At the PET-OMat-S (machine-learned potential) level, V2Mn3Al (P4/mmm, tetragonal) shows a bulk modulus of 146 GPa.
Measurements on NbN (hexagonal epsilon-NbN, P63/mmc) find a bulk modulus of 373.3 GPa (ceramic, 300 K, ultrasonic interferometry). At the DFT-r2SCAN level, WC-type NbN shows a bulk modulus of 332 GPa.
At the MACE-MPA-0 (machine-learned potential) level, Cu2Al2SeS3 (C2, monoclinic) shows a bulk modulus of 74 GPa.
At the MACE-MPA-0 (machine-learned potential) level, Ni2CuIn (P4/mmm, tetragonal) shows a bulk modulus of 139 GPa.
According to DFT-PBEsol, AuPd2In (P4/mmm, tetragonal) has a bulk modulus of 168 GPa.
At the DFT (LDA) level, BaPbCl4 (P4/mmm) shows a bulk modulus of 44 GPa.
According to DFT-HSE06, Pt6CuSb (Fm-3m, cubic) has a bulk modulus of 230 GPa.
According to MACE-MPA-0 (machine-learned potential), CoCuSn4 (P4/mmm, tetragonal) has a bulk modulus of 68 GPa.
At the PET-OMAD-S (machine-learned potential) level, Sc2PBi (P63/mmc, hexagonal) shows a bulk modulus of 79 GPa.
At the DFT-PBEsol level, MgBiS2I (C2/m, monoclinic) shows a bulk modulus of 43 GPa.
According to PET-OMAD-S (machine-learned potential), ZrTiGe2Si2 (C2) has a bulk modulus of 120 GPa.
At the PET-MAD-S 1.6+D3(BJ) (machine-learned potential) level, LiYI4 (C2/m, monoclinic) shows a bulk modulus of 14 GPa.
According to SevenNet-l3i5 (machine-learned potential), Nb2MnVPt4 (Cmmm, orthorhombic) has a bulk modulus of 211 GPa.
According to rVV10, Ga2TeSe (P-6m2, hexagonal) has a bulk modulus of 29 GPa.
At the DFT-PBEsol level, Ca2AuO2Cl (R-3m, rhombohedral) shows a bulk modulus of 65 GPa.
According to DFT-PBEsol, Mo2TiC3 (I4/mmm, tetragonal) has a bulk modulus of 326 GPa.
At the PET-OMat-S (machine-learned potential) level, CoNiCuSn2 (P3m1, trigonal) shows a bulk modulus of 121 GPa.
At the DFT-PBEsol level, Ti6NbMoC4 (R3m, rhombohedral) shows a bulk modulus of 170 GPa.
At the PET-OMAD-S (machine-learned potential) level, Mg2Cd3S2Se3 (R3m) shows a bulk modulus of 52 GPa.
According to DFT-PBEsol, Ca2Au2AsSb (P3m1, trigonal) has a bulk modulus of 57 GPa.
According to MACE-MPA-0 (machine-learned potential), Zn2ScNO2 (Cmc21, orthorhombic) has a bulk modulus of 111 GPa.
According to PET-MAD-S 1.6 (machine-learned potential), HfSiGe2O8 (Cmm2, orthorhombic) has a bulk modulus of 246 GPa.
At the DFT-HSE06 level, SbAuNiSn (P3m1, trigonal) shows a bulk modulus of 103 GPa.
At the DFT-PBEsol level, TaMo2Cu6Al3 (Cmmm, orthorhombic) shows a bulk modulus of 178 GPa.